Calculated properties

Compound	Symmetry	System	Functional	Remark	Result	expt.
Na2LiPSe4	I-4, no. 82	(100)-oriented surface, 3.6 Å thick	r2SCAN+D3(BJ)	doubtful: it includes the strain energy of another functional's geometry	γ_surf 0.38 J/m2	-
PuI3 (plutonium triiodide)	Cmcm, no. 63	two-dimensional structure, 1-layer slab	HSE06+D3(BJ)	-	net magnetization 1.25 μ_B/atom	-
Ta10Nb3	P-1	(010) surface, 10.8 Å film	PBEsol+DMFT	-	theoretical E_gap 0.00 eV	-
YSc3Sb3Te	Amm2, no. 38	-	hybrid DFT (HSE06)	doubtful: it includes the strain energy of another functional's geometry	Sc4Sb3Te–Y4Sb3Te mixing energy (Cmmm endmembers as reference) 10.59 meV/atom	-
In6AsSb5	Amm2, no. 38	(110)-oriented surface, 8.4 Å thick	DFT-PBEsol	-	average distance from each atom to its closest neighbor 2.872 Å; separation of the film's two opposite outermost atomic planes 7.103 Å; shortest nearest-neighbor distance 2.680 Å	-
Y3Sc3In2N8	Pm, no. 6	germanium at the indium position (Ge_In) (site 1 of 2), substituted fraction x = 1/4	HSE12	-	theoretical widest band gap in the vicinity of the Fermi level 0.772 eV; theoretical HOMO-LUMO energy gap ΔE_HL 0.594 eV; total spin moment per cell 1 μB; highest spin magnetic moment among all atomic sites 0.323 μB	-
Rh7Pt2	P-31m, no. 162	(0001)-oriented surface, 6.6 Å thick	DFT (r2SCAN)	-	WF 5.13 eV	-
La2Rh2Au	Cmmm, no. 65	(110)-oriented surface, 7.6 Å thick	r2SCAN+SOC	doubtful: it includes the strain energy of another functional's geometry	γ_surf 1.18 J/m2	-
NbO-type molybdenum mononitride	-	-	DFT-PBEsol	-	atomic volume 11.2 A^3/atom	MoN (P63mc): volume 10.01 Å³/atom (diffraction)
Sc4Ru2NiGa	R-3m, no. 166	-	DFT-PBEsol	-	average DOS within approximately ±0.4 eV of the Fermi level 0.548 states/eV per atom	-
RbKLiAs	P21/m, no. 11	-	vdW-DF	doubtful: it includes the strain energy of another functional's geometry	E_f -0.60 eV atom⁻¹	-
Y4GaTeSe2	P2/m, no. 10	neutral vacant yttrium site (Va_Y) (next to 1 Ga, 3 Se and 2 Te), 32-atom simulation cell, with respect to the elemental phases	vdW-DF3-opt2	doubtful: it includes the strain energy of another functional's geometry	formation energy 1.98 eV	-
Nb2IrS6	C2/m, no. 12	two-dimensional structure, 2-layer stack	rMS-RPBEl	-	theoretical E_gap 0.00 eV	-
Zr6Ga2Al	P-62m, no. 189	-	PET-OMAD-S (machine-learned potential)	without LO-TO splitting	maximum zone-center phonon frequency (no LO-TO splitting) 368 cm-1	-
Ca5Ag4Zn	P4/mmm, no. 123	(101)-oriented surface, 14.3 Å thick	PET-OMat-S (machine-learned potential)	-	γ_surf 0.66 J/m2	-
Ti5TaIr2	P-4m2, no. 115	neutral titanium antisite on the tantalum site (Ti_Ta), 32-atom simulation cell, with respect to the elemental phases	rev-vdW-DF2	doubtful: it includes the strain energy of another functional's geometry	formation energy -0.08 eV	-
LiTl2GaF6	P-3m1	(11-20) surface, 11.7 Å film	SevenNet-l3i5 (machine-learned potential)	-	γ_surf 0.07 J/m2	-
V2SeS	Pmc21, no. 26	-	MS-B86bl	-	theoretical E_gap 0.00 eV	-
Rb4Mg4Bi3As	I4mm	-	hybrid DFT (HSE06)	-	RbMgAs–RbMgBi mixing energy (P4/nmm endmembers as reference) 13.25 meV/atom	-
Cs2NpBr6	Fm-3m, no. 225	(111)-oriented surface, 6.3 Å thick	hybrid DFT (HSE06)	-	ionization potential 7.13 eV	-
SrCuF4	I4/mcm, no. 140	oxygen at the fluorine position (O_F), substituted fraction x = 1/16	DFT (r2SCAN)	-	total spin moment per cell 5 μB; highest spin magnetic moment among all atomic sites 0.989 μB	-
Ir2PdGa3	P4/mmm	-	DFT-PBEsol	-	E_f -0.47 eV atom⁻¹	-
La2IrNi4Sb3	P-4m2, no. 115	-	DFT-PBEsol	-	average DOS within approximately ±0.4 eV of the Fermi level 0.896 states/eV per atom	-
LaPtPdIn	R3m, no. 160	(11-20)-oriented surface, 9.2 Å thick	DFT-PBEsol	-	average DOS within approximately ±0.2 eV of the Fermi level 0.581 states/eV per atom	-